At the r2SCAN meta-GGA level, CuPd6Te [No. 225] shows a bulk elastic modulus of 161 GPa.
At the r2SCAN+rVV10 level, BiPtSc [No. 216] shows a bulk elastic modulus of 114 GPa.
At the r2SCAN meta-GGA level, Cs3O4Os [No. 139] shows a bulk elastic modulus of 33 GPa.
At the r2SCAN+rVV10 level, MoO6Sb2 [No. 2] shows a bulk elastic modulus of 56 GPa.
At the r2SCAN meta-GGA level, BaO12W4 [No. 229] shows a bulk elastic modulus of 242 GPa.
At the r2SCAN+rVV10 level, cubic barium metastannate [No. 221] shows a bulk elastic modulus of 164 GPa. When BaSnO3 (Pm-3m) is measured, the bulk modulus is 146 GPa (cubic, ceramic).
According to r2SCAN+U, As4Cd3Cu2O16 [No. 1] has a bulk elastic modulus of 46 GPa.
According to r2SCAN meta-GGA, manganese(II) carbodiimide (MnCN2) [No. 166] has a bulk elastic modulus of 103 GPa.
At the r2SCAN+rVV10 level, NaCl-type stannous selenide shows a bulk elastic modulus of 56 GPa. When SnSe (alpha-SnSe, GeS type, orthorhombic Pnma) is measured, the bulk modulus is 31.1 GPa (synchrotron powder XRD in DAC).
At the r2SCAN+U level, O4TaTi [No. 109] shows a bulk elastic modulus of 225 GPa.
According to r2SCAN meta-GGA, alpha-zirconium disulfate has a bulk elastic modulus of 83 GPa.
At the r2SCAN meta-GGA level, Nb3Ta [No. 225] shows a bulk elastic modulus of 182 GPa.